Within MACE-MPA-0+D3(BJ) (machine-learned potential), O$_4$SiSn (Pmn2$_1$, #31) is found to have a formation energy per atom of -2.28 eV/atom.
Cl$_2$Pd (C2/c, #15) was studied in LDA, where its calculated band-gap energy equals 0.49 eV.
Within LDA, CdSe$_2$Te$_2$Zn$_3$ (P3m1, #156) (remark: doubtful) is found to have an elastic tensor component C$_{44}$ of 17.44 GPa, a Poisson's ratio (Hill) of 0.352, a polycrystalline P-wave velocity of 3.750 km/s, a speed of sound (shear waves, polycrystal) of 1.790 km/s and a Θ$_D$ (elastic) of 203.0 K.
SSe$_2$TeZn$_4$ (P3m1, #156) (SL with (m, n) = (2, 2)) was studied in r2SCAN+D3(BJ) (remark: doubtful: it includes the strain energy of another functional's geometry), where its formation energy per atom equals -0.77 eV/atom.
Mg3In3SiGe (Pm) (1 + 1 superlattice) was studied in GGA-PBE, where its average distance from Si to its 9 nearest neighbors equals 2.914 Å and its average distance from Ge to its 9 nearest neighbors equals 2.955 Å.
AlAsGaInP$_2$ (Pmm2, #25) (SL with (m, n) = (1, 1)) was studied in MS2, where its hole eff. mass (directional harmonic avg.) equals 0.254 m_0.
A sheet of VPO3 (two layers, parallel, O over a deeper O) was studied in HSE06 (remark: doubtful: it includes the strain energy of another functional's geometry), where its binding energy per unit area between the two layers equals 4.377 J m⁻².
Within rev-vdW-DF2, a sheet of VTe2 is found to have an ionization energy of 5.25 eV.
CuFeNi$_2$ (P2/m, #10) was studied in GGA-PBE, where its volumetric mass density equals 8.615 g/cm3, its nearest-neighbor distance averaged over all atoms equals 2.494 Å, its lattice parameter a equals 4.377 Å, its cell length b equals 2.515 Å, its unit-cell edge length c equals 4.444 Å and its β (conventional cell) equals 111.1 deg.
Within GGA-PBE, CoNiSSe (P3m1, #156) (SL with (m, n) = (1, 1)) is found to have a volumetric mass density of 6.758 g/cm3, a nearest-neighbor distance averaged over all atoms of 2.382 Å, a lattice parameter a of 3.517 Å, a unit-cell edge length c of 5.246 Å, an average distance from Ni to its 8 nearest neighbors of 2.499 Å and an average distance from Co to its 8 nearest neighbors of 2.440 Å.
Within rVV10, NbSe$_2$TaTe$_2$ (P3m1, #156) is found to have a calculated band-gap energy of 0.00 eV.
Within GGA-PBEsol, hcp Co is found to have a largest on-site spin moment of 1.580 Bohr magnetons, a Drude plasma energy ħω_p averaged over directions of 6.346 eV, an in-plane Drude plasma frequency of 6.123 eV, an unscreened plasma frequency along c of 6.770 eV, an orientation-averaged ρλ product of 6.055 10⁻¹⁶ Ω m² and a ρλ figure of merit for basal-plane transport of 7.052 10⁻¹⁶ Ω m². In experiments on it, the ordered moment is 1.71 μB (powder, for Co) and the plasma energy is 3.97 eV (Drude fit by eye to infrared optical constants). In experiments on Co (P63/mmc), the product of resistivity and mean free path is 12.2 10⁻¹⁶ Ω m² (film, by Fuchs' model, Fuchs-Sondheimer fit of resistivity against thickness).
Within r²SCAN, Ge$_2$SSeSn$_2$Te$_2$ (Pm, #6) (SL with (m, n) = (2, 2)) (remark: doubtful: it includes the strain energy of another functional's geometry) is found to have a formation energy per atom of -0.17 eV/atom.
A two-dimensional crystal of InTe (parallel bilayer, Te-on-Te stacking) was studied in PBE+D3(BJ), where its lattice parameter a equals 4.302 Å, its nearest-neighbor distance averaged over all atoms equals 2.822 Å, its vertical distance between the top and bottom atoms equals 15.26 Å and its spacing d between monolayer centers in the bilayer equals 9.645 Å.
Within HSEsol, a two-dimensional crystal of BiSbSnTe$_4$ (remark: doubtful) is found to have an electron affinity (EA) of 4.52 eV.
AlGaInP$_3$ (Pm, #6) (SL with (m, n) = (1, 1)) was studied in GGA-PBEsol, where its formation energy per atom equals -0.38 eV/atom.